Calculated properties

We ran PBE+D3 on a freestanding sheet of BiSbTe$_{3}$ (biaxial strain ε$_{∥}$ = -1.5%) and found that its CBM effective mass is 0.10 m0. When ordered Cd$_{0.375}$Zn$_{0.625}$ (space group Pmm2, No. 25) (at a pressure of 12 GPa) is calculated with DFT-PBE, the mean density of states in a window of roughly ±0.2 eV centred on E$_{F}$ is 0.225 states/eV per atom. We ran PBE+D3 on Ga$_{7}$InSe$_{4}$S$_{4}$ (space group Cm, No. 8) (uniaxial strain ε = +2% along [010]) and found that its calculated minimum direct energy gap is 0.761 eV. We ran DFT-PBE on rock-salt zinc oxide (+4.5% equibiaxial strain in (001)) and found that its lowest zone-center optical phonon frequency (negative if imaginary) is -78.87 cm-1 and its average electronic part of the relative permittivity is 5.654. Measurements on unstrained ZnO (2H, P63mc) find an electronic permittivity of 3.72. We ran rigid-ion Morse (force field) on ZrSiO$_{4}$ (zirconium silicate) (space group Cmmm, No. 65) (remark: doubtful: it relaxed to a cell whose proportions differ from the given one's by over 8%) and found that its Voigt–Reuss–Hill shear modulus is 117.4 GPa and its Young's modulus (Voigt–Reuss–Hill average) is 309.8 GPa. Experimentally, ZrSiO4 (zircon, I41/amd) has a shear modulus of 109 GPa (single crystal, 298 K, isotropic average, nonmetamict) and a Young's modulus of 210 GPa. When CdZnTe2 (space group Pmn21) (+2% biaxial strain in the (001) plane, other dimensions held) is calculated with DFT-PBE, the elastic strain energy is 6.563 meV atom⁻¹ and the half-trace of the in-plane stress tensor (compression negative) is 1.679 GPa. When AlGaAsSb (space group R3m, No. 160) (+2.4% equibiaxial strain in (0001)) is calculated with DFT (LDA), the elastic strain energy is 11.08 meV atom⁻¹ and the half-trace of the in-plane stress tensor (compression negative) is 2.891 GPa. When Hf3ZrO8 (space group P-4m2) (-2% biaxial strain in the (100) plane) is calculated with DFT-PBE, the average volume per atom is 11 A^3/atom. We ran DFT-PBEsol on FeCdO$_{2}$ (space group P4/mmm, No. 123) and found that its ΔH$_{f}$ is -0.9 eV atom⁻¹. We ran DFT-PBEsol on Sr$_{4}$As$_{2}$O (space group I4/mmm, No. 139) (uniaxial strain ε = +3% along [110]) and found that its average volume per atom is 27 A^3/atom. We ran DFT-PBE on Ta$_{2}$O$_{5}$ (tantalum pentoxide) (space group Pmmn, No. 59) (remark: without LO-TO splitting) and found that its highest phonon wavenumber at q = 0 (without LO–TO splitting) is 973 cm-1. We ran DFT-PBEsol on MnYSi (space group P4/nmm, No. 129) and found that its unit-cell parameter a is 3.876 Å, its c lattice constant is 7.082 Å, its crystallographic density D$_{x}$ is 5.367 g/cc and its ⟨d$_{NN}$⟩ is 2.564 Å. Experiment gives it a = 3.97, c = 7.15 Å (powder). We ran DFT-r2SCAN on Al$_{2}$ScInSb$_{4}$ (space group Pmm2, No. 25) and found that its directionally averaged hole effective mass (harmonic mean) is 0.316 m0. We ran DFT-r2SCAN on Pb3HgS2Se2 (space group Cm) and found that its crystallographic density D$_{x}$ is 6.600 g/cc, its ⟨d$_{NN}$⟩ is 2.739 Å, its unit-cell parameter a is 15.65 Å, its cell length b is 4.434 Å, its c lattice constant is 9.415 Å and its β angle of the conventional unit cell is 126.5 deg. We ran DFT-PBEsol on ordered Sn$_{0.2}$Si$_{0.8}$C (space group P3m1, No. 156) and found that its lowest zone-center optical phonon frequency (negative if imaginary) is 102.4 cm-1. When Fe$_{3}$Li$_{3}$TeO$_{8}$ (space group R$\bar{3}$m, No. 166) (uniaxial strain ε = +1.6% along [0001]) is calculated with DFT-PBEsol, the net magnetization is 0.9 μ_B/atom.